First-principles data

[HSE06@PBE] tetragonal Bi2O2Se (#139), (101) surface plane, 11.1 Å thick film: calculated energy gap = 2.11 eV
[DFT (PBEsol)] Ge2BiSbTe5 (Cm): calculated energy gap = 0.32 eV
[r2SCAN meta-GGA] Cs2Pb2Br3Cl3 (Fmmm): calculated energy gap = 2.11 eV [expt.: CsPbBr1.5Cl1.5 (alloy, Pnma): band gap = 2.6 eV (diffuse reflectance)]
[DFT-LDA] α-PbO2-type SnO2: calculated energy gap = 1.42 eV [expt.: SnO2 (Pbcn): band gap = 3.74 eV (film, optical transmission)]
[PBE+D2] GaGeTe (R-3m), sheet, 1 layer: calculated energy gap = 0.94 eV
[DFT (PBE)] monoclinic V2TaNbO8 (#6): calculated energy gap = 0.00 eV
[r2SCAN meta-GGA] orthorhombic AgCuAl2 (#44): calculated energy gap = 0.00 eV
[DFT-LDA] monoclinic Ga3Al2AsSb4 (#8), (010) surface plane, 8.6 Å thick film: calculated energy gap = 0.70 eV
[HSE06@PBE] BiSbSe3 (Pnma), (100) surface, 17.4 Å film: calculated energy gap = 1.43 eV
[HSE06 hybrid DFT] alpha-cristobalite-like CO2 (#92), (001) surface plane, 9.9 Å thick film: calculated energy gap = 7.68 eV
[HSE06@PBE] CdO, (110)-oriented film, ~14 Å thick, outermost Cd replaced by Mg: calculated energy gap = 1.48 eV
[DFT-LDA] monoclinic Na3In2CoO6 (#12): calculated energy gap = 1.18 eV
[HSE06@PBE] 2H-WTe2: calculated energy gap = 1.16 eV [expt.: WTe2 (1T', 6-layer polytype): band gap = 0.06 eV (quantum spin Hall monolayer on bilayer graphene/6H-SiC, scanning tunneling spectroscopy)]
[r2SCAN meta-GGA] NiAs-type CrSb (P63/mmc), (11-20) surface, 4.0 Å film: calculated energy gap = 0.00 eV [expt.: bulk CrSb (P63/mmc): band gap = 0 eV (a metal, no gap)]
[DFT (PBEsol)] cristobalite-type AlPO4 (#82): calculated energy gap = 5.63 eV [expt.: AlPO4 (phase not stated): optical gap = 8.1 eV]
[r2SCAN+rVV10] TiCoCuAl (P4mm), (110) surface, 9.9 Å film: calculated energy gap = 0.00 eV
[r2SCAN meta-GGA] TiCrAlC (P-3m1), (10-10) surface, 7.7 Å film (remark: doubtful): calculated energy gap = 0.00 eV
[HSE06@PBE] tetragonal AgGaTe2 (#122): calculated energy gap = 1.12 eV [expt.: band gap = 1.32 eV (chalcopyrite, 300 K)]
[PW91] MoW2Se3Te3, two-dimensional (2D) nanosheet: calculated energy gap = 1.27 eV
[DFT-LDA] Pb2Sn2S3Se3 (C2/m), sheet, 2 layers: calculated energy gap = 0.00 eV
[r2SCAN meta-GGA] trigonal Ga2AlAs2Sb (#156), (11-20) surface plane, 6.2 Å thick film: calculated energy gap = 0.47 eV
[revPBE] monoclinic In4N3BrCl2 (#8) (remark: doubtful: the gap is so narrow that the bands may be crossed or inverted): calculated energy gap = 0.10 eV
[WC] tetragonal Ti4CN3 (#123), (110) surface plane, 4.2 Å thick film: calculated energy gap = 0.00 eV
[DFT (PBEsol)] diamond (C), (111) surface plane, film thickness: 14.4 Å, termination: H: calculated energy gap = 2.72 eV [expt.: bulk C (diamond, Fd-3m): band gap = 5.3 eV (0 K)]
[DFT (PBEsol)] tetragonal TiAu2 (#139), (001) surface plane, 8.5 Å thick film: calculated energy gap = 0.00 eV
[HSE06@PBE] α-quartz GeO2 (P3121), (0001) surface, 11.2 Å film: calculated energy gap = 5.03 eV [expt.: bulk GeO2 (hexagonal, quartz type, P3121): band gap = 6.6 eV]
[HSE06@PBE] rhombohedral SnHfO3 (#148): calculated energy gap = 2.99 eV
[HSE06@PBE] 1T-GeI2: calculated energy gap = 2.59 eV [expt.: band gap = 2.59 eV (optical measurement)]
[HSE06@PBE] triclinic Se2S7 (#1): calculated energy gap = 2.25 eV
[HSE06@PBE] orthorhombic HfGeO4 (#65), (100) surface plane, 12.9 Å thick film: calculated energy gap = 2.92 eV
[HSE06@PBE] orthorhombic PbO (#31), two-dimensional (2D) nanosheet, 2-layer-thick film: calculated energy gap = 2.93 eV [expt.: bulk PbO (tetragonal, P4/nmm): band gap = 1.9 eV (indirect)]
[HSE06@PBE] rock-salt SrTe, (110) surface plane, 9.4 Å thick film: calculated energy gap = 2.50 eV [expt.: bulk SrTe (Fm-3m): smallest direct gap = 3.6 eV (optical spectroscopy)]